DFT (PBEsol) predicts that a (11-20) slab of AsIn2N (R3m, No. 160) (7.7 Å slab) has an ionization potential (IP) of 4.83 eV.
DFT (PBEsol) gives a (0 0 1) slab of rutile O2Ti (P42/mnm, No. 136) (4.4 Å slab) an avg. NN distance rNN of 1.861 Å, a film thickness measured between the outermost atomic centers of 2.852 Å and a minimum atomic pair distance r_min of 1.843 Å.
EAM (force field) gives a (1 1 0) slab of V (Im-3m, No. 229) (8.5 Å slab) a surface formation energy of 2.12 J/m2. Measurements on V (bcc, Im-3m) find a mean surface energy of 2.5 J/m².
r2SCAN+rVV10 predicts that Bi2Sb2SeTe5 (C2/m, No. 12) (remark: doubtful: it includes the strain energy of another functional's geometry) has a formation energy of -0.23 eV/atom.
r2SCAN meta-GGA predicts that a sheet of AgP2BiSe6 (remark: doubtful) has an E_vac − E_CBM of 4.18 eV.
DFT (PBE) gives a substitutional La impurity at the Zr site (site 2 of 2) in CaCeO7Zr2 (Imma, No. 74) (substituted fraction x = 1/8) a total magnetic moment per cell of 1 Bohr magnetons and a maximum site-projected spin moment of 0.236 Bohr magnetons.
r2SCAN meta-GGA predicts that zinc-blende AlN has a volume per atom of 10.4 Å^3/atom. As measured, AlN (P63mc) has a volume of 10.43 Å³/atom (diffraction).
AM05 predicts that MoN (P63/mmc, No. 194) has an electronic density of states near the Fermi level (within about 0.4 eV) of 0.423 states/eV per atom.
vdW-DF2 predicts that a substitutional C impurity at the N site (next to 1 Nb and 4 Ta) in N6NbTa5 (P-62m, No. 189) (dopant: C, 5.56%) has an electronic density of states near the Fermi level (within about 0.4 eV) of 0.097 states/eV per atom.
DFT (PBE) predicts that Cd2MgS4Zn (P3m1, No. 156) has a calculated largest gap near EF of 1.571 eV and a calculated gap between the highest occupied and lowest unoccupied levels of 1.571 eV.
DFT (PBE) predicts that a (111) film of Mg3Sc (about 8 Å thick, with Al for the outermost Mg) has an electronic density of states near the Fermi level (within about 0.2 eV) of 0.917 states/eV per atom.
DFT (PBEsol) predicts that a (1 1 0) slab of CaF2-type NiSi2 (15.2 Å slab) has a surface formation energy of 1.32 J/m2.